First-principles data

Compound  Space group  System  Functional  Remark  Result  experiment
orthorhombic Sc4P2SbAsO16  Immm, #71  uniaxial strain ∥ [010]: -2.4%  r2SCAN meta-GGA  -  volume 10.2 Å³ per atom  -
rhombohedral Mg2GaBiO6  R3, #146  -  vdW-DF2  -  formation energy -2.12 eV per atom  -
monoclinic C14H24N2NiO15P4  C2/c, #15  external pressure of 1 GPa  r2SCAN+rVV10  without LO-TO splitting  highest zone-center phonon 3402 cm⁻¹  -
rhombohedral RbK2Cu3As2  R-3m, #166  -  r2SCAN meta-GGA  doubtful  electron effective mass 0.37 electron masses  -
rhombohedral LiGaMn2O6  R3, #146  ferromagnetic (0001) planes stacked antiferromagnetically  DFT (PBEsol)  -  largest spin moment on one atom 2.544 μB; energy relative to the ferromagnetic start -18.74 meV per Mn atom  -
orthorhombic TiNb3Ga4  Pmm2, #25  +3% biaxial strain in (001), no Poisson relaxation  DFT (PBEsol)  -  density of states within about 0.2 eV of the Fermi level 0.464 states/eV per atom; energy relative to the unstrained cell 31.33 meV/atom; mean in-plane stress, positive in tension 9.615 GPa  -
orthorhombic osmium(IV) chloride  Cmmm, #65  -  r2SCAN+rVV10  -  magnetic moment 0.00 μB per atom  -
trigonal La3Y2LuO9  P3m1, #156  (10-10) in-plane biaxial strain of -0.75%  r2SCAN meta-GGA  doubtful  electron effective mass 2.12 electron masses  -
monoclinic WTiSn2Se8  C2/m, #12  (001) in-plane biaxial strain of -0.5%  DFT (PBEsol)  doubtful: the average over energy may be far from the value at the Fermi level itself, and can even change the other way  density of states within about 0.4 eV of the Fermi level 0.467 states/eV per atom  -
Mg8SeTe7  Pmm2  +1.5% uniaxial strain along [010]  HSE06 hybrid DFT  -  longest distance from Se to its first shell of neighbours 2.653 Å; mean transverse strain -0.508 %  -
CdHgS2  P21/m  -  r2SCAN+rVV10  -  hole mass (harmonic mean over directions) 0.320 m_e  -
TiAu4  Pnma  -0.75% biaxial strain in the (001) plane  DFT (PBEsol)  -  volume 16.4 Å³ per atom  -
tetragonal Nb3Mo2Cu  P4/mmm, #123  -  r2SCAN meta-GGA  -  elastic constant C33 299.4 GPa; elastic constant C44 37.01 GPa; Poisson's ratio (Hill average) 0.370; longitudinal speed of sound in a polycrystal 5.503 km/s; transverse speed of sound in a polycrystal 2.501 km/s; elastic Debye temperature 332.2 K  -
rhombohedral copper metagermanate  R3c, #161  -  PBEsol+SOC  -  density of states within about 0.2 eV of the Fermi level 0.449 states/eV per atom; largest spin moment on one atom 0.606 μB; largest orbital moment on one atom, in size 0.080 μB  -
monoclinic SrCu5Te6  C2/m, #12  -  r2SCAN meta-GGA  -  density 6.384 g/cm³; mean distance to the nearest neighbour 2.624 Å; lattice constant a 7.807 Å; lattice constant b 12.15 Å; lattice constant c 7.035 Å; β of the conventional cell 114.1 °  -
trigonal Cd6Ag2Ga  P-3m1, #164  -  revTPSS  doubtful: it includes the strain energy of another functional's geometry  formation energy 0.03 eV per atom  -
orthorhombic Mg3YLu2Pd2Au  Amm2, #38  -  r2SCAN meta-GGA  -  density 8.000 g/cm³; mean distance to the nearest neighbour 2.833 Å; lattice constant a 4.023 Å; lattice constant b 12.94 Å; lattice constant c 7.350 Å; mean distance from the Pd site to its 9 nearest neighbours 2.947 Å  -
triclinic C12H4F4Cl2O2  P-1, #2  external pressure of 2 GPa  M06-SX  -  calculated band gap 2.42 eV  -
monoclinic Hf2V  C2/m, #12  -  PET-OMat-S (machine-learned potential)  without LO-TO splitting  highest zone-center phonon 214 cm⁻¹  -
triclinic In12C2P3N  P1, #1  (001) in-plane biaxial strain of +2.4%  r2SCAN meta-GGA  -  density of states within about 0.4 eV of the Fermi level 0.247 states/eV per atom; energy relative to the unstrained cell 6.253 meV/atom; mean in-plane stress, positive in tension 2.060 GPa  -
monoclinic BaCuSnF6  C2, #5  -  DFT (PBEsol)  -  largest spin moment on one atom 0.682 μB  -
MoMnFeZn  F-43m  -  TM  doubtful: it includes the strain energy of another functional's geometry  formation energy 0.11 eV per atom  -
simple cubic elemental silicon  -  -  AM05  -  volume 15.7 Å³ per atom  Si (Fd-3m): volume = 20.02 Å³/atom (300 K, diffraction)
tetragonal VCu8  I4/mmm, #139  uniaxial strain ∥ [001]: +1.5%  HSE06 hybrid DFT  not the ground state  magnetic moment 0.34 μB per atom  -